DFT results

FeNbSe4 (#187), -1.2% biaxial strain parallel to (0001); DFT-LDA; density of states within about 0.2 eV of the Fermi level: 0.714 states/eV per atom; spin polarisation near the Fermi level: -12.23 %; largest spin moment on one atom: 1.503 μB
NbSnS4, 2D sheet, in-plane uniaxial ε = +1.5%, ⊥ shortest lattice translation, other dimensions kept constant; RPBE; density of states within about 0.2 eV of the Fermi level: 0.454 states/eV per atom
ScVMo2 (#10); GGA-PBEsol; density of states within about 0.2 eV of the Fermi level: 1.004 states/eV per atom; mean Fermi velocity: 3.812 10⁵ m/s; shear modulus (Hill average): 51.72 GPa; Young's modulus (Hill average): 141.2 GPa; Poisson's ratio (Hill average): 0.365; longitudinal speed of sound in a polycrystal: 5.643 km/s
ordered Hf0.5Ti0.5 (#8); GGA-PBEsol; density of states within about 0.2 eV of the Fermi level: 1.040 states/eV per atom
ReSSe (#186); DFT-LDA; density of states within about 0.2 eV of the Fermi level: 0.698 states/eV per atom
Ba2CoMoO6 (Fm-3m), at 10 GPa; WC; density of states within about 0.2 eV of the Fermi level: 0.430 states/eV per atom; spin polarisation near the Fermi level: -92.49 %; largest spin moment on one atom: 2.595 μB [experiment: Ba2CoMoO6 (Fm-3m) at ambient pressure: ordered moment 2 μB (for Co, 4 K, neutron diffraction)]
B2NAs (#160); GGA-PBE; density of states within about 0.2 eV of the Fermi level: 0.039 states/eV per atom
CsCl-type TiRu; AM05; density of states within about 0.2 eV of the Fermi level: 0.253 states/eV per atom; mean Fermi velocity: 7.384 10⁵ m/s
ordered NiGa0.5Al0.5 (#123), +2% biaxial strain parallel to (110); RPBE; density of states within about 0.2 eV of the Fermi level: 0.460 states/eV per atom; mean Fermi velocity: 6.443 10⁵ m/s; energy relative to the unstrained cell: 3.933 meV/atom; mean in-plane stress, positive in tension: 2.466 GPa
EuCd2As2 (#164); GGA-PBE (remark: doubtful); density of states within about 0.2 eV of the Fermi level: 0.283 states/eV per atom; spin polarisation near the Fermi level: 85.01 %
Cr3Fe3Sn2 (#187), +2% axial strain along [0001] at fixed cross-section; GGA-PBE; density of states within about 0.2 eV of the Fermi level: 0.679 states/eV per atom; spin polarisation near the Fermi level: 20.36 %; largest spin moment on one atom: 2.277 μB; energy relative to the unstrained cell: 4.605 meV/atom; uniaxial stress, positive in tension: 5.231 GPa
Hf2ZrMoSi4 (#47); revPBE; density of states within about 0.2 eV of the Fermi level: 0.570 states/eV per atom